DFT (LDA) run on Cd2FeClBr5 [P3m1, #156], -2.25% biaxial strain in the (0001) plane, other dimensions held finished: net magnetic moment = 0.4 μB per atom
DFT-PBE run on spinel Sc2MnS4, +1.6% uniaxial strain along [001] finished: net magnetic moment = 0.7 μB per atom
PBE+U run on AlB2-type HoB2, -2% biaxial strain in the (0001) plane finished: net magnetic moment = 1.4 μB per atom [experiment: unstrained HoB2 (P6/mmm): saturation moment per atom 3.003 μB (single crystal, 2 K, SQUID magnetization at 5 T along the easy axis)]
DFT-PBEsol run on MnAu2 [I4/mmm, #139] finished: net magnetic moment = 1.3 μB per atom [experiment: saturation moment per atom 1.16 μB (in a saturating field, field-induced ferromagnetic state, above 20 kOe)]
DFT-PBE run on VSnSe3S, sheet, -1.6% biaxial strain in its plane finished: net magnetic moment = 0.2 μB per atom
rev-vdW-DF2 run on CdI2-type FeBr2 [P-3m1], +1% uniaxial strain along [11-20], other dimensions held finished: net magnetic moment = 1.3 μB per atom [experiment: unstrained FeBr2 (P-3m1): saturation moment per atom 1.416 μB (in a saturating field, 4.2 K, magnetization above the metamagnetic transition at 3.15 T)]
DFT-PBEsol run on TiCrN2 [P3m1, #156] finished: net magnetic moment = 0.5 μB per atom
MS2 run on Co2NiAl [P-6m2, #187] finished: net magnetic moment = 0.9 μB per atom
DFT-PBE run on Sr2RuSnO6 [Fm-3m] finished: net magnetic moment = 0.2 μB per atom
AM05 run on ScVPt2 [Amm2, #38], on the lattice of ScTaPt2 finished: net magnetic moment = 0.2 μB per atom
DFT-PBEsol run on KTiPCl [R3m, #160], -4.5% uniaxial strain along [0001] finished: net magnetic moment = 0.2 μB per atom
DFT-PBE run on Mn3IrCu2Al6 [P2/m, #10], at 4.5 GPa finished: net magnetic moment = 0.5 μB per atom
r2SCAN+rVV10 run on MoReTe4 [P-6m2, #187] finished: net magnetic moment = 0.2 μB per atom
DFT (r2SCAN) run on SrNi2B2O6 [I4/mcm] finished: net magnetic moment = 0.0 μB per atom
DFT (LDA) run on Sc2MnSiN4 [P-6m2, #187] finished: net magnetic moment = 0.6 μB per atom
revPBE run on GdSb [I4/mmm, #139] finished: net magnetic moment = 0.0 μB per atom
DFT-PBE run on RuCo11 [Pmm2, #25], -1% biaxial strain in the (001) plane finished: net magnetic moment = 1.4 μB per atom
optB88-vdW run on SrVSb2 [I4/mmm, #139] (remark: not the ground state) finished: net magnetic moment = 0.1 μB per atom
DFT (r2SCAN) run on Sr4FeMoO8 [Cmmm, #65] finished: net magnetic moment = 0.3 μB per atom
PBE+U run on Li6V2O7 [C2/m, #12] finished: net magnetic moment = 0.0 μB per atom
DFT-PBE run on Cr3MnNi2B4 [Cmcm, #63] finished: net magnetic moment = 0.1 μB per atom
PBE+U run on Ca4RuMnO8 [P4/mmm, #123] finished: net magnetic moment = 0.3 μB per atom
PBE+U run on Tl2MnGe2O6 [Fdd2, #43] finished: net magnetic moment = 0.5 μB per atom
DFT-PBE run on Mn5FeSn2 [Amm2, #38], +2% uniaxial strain along [010] finished: net magnetic moment = 1.3 μB per atom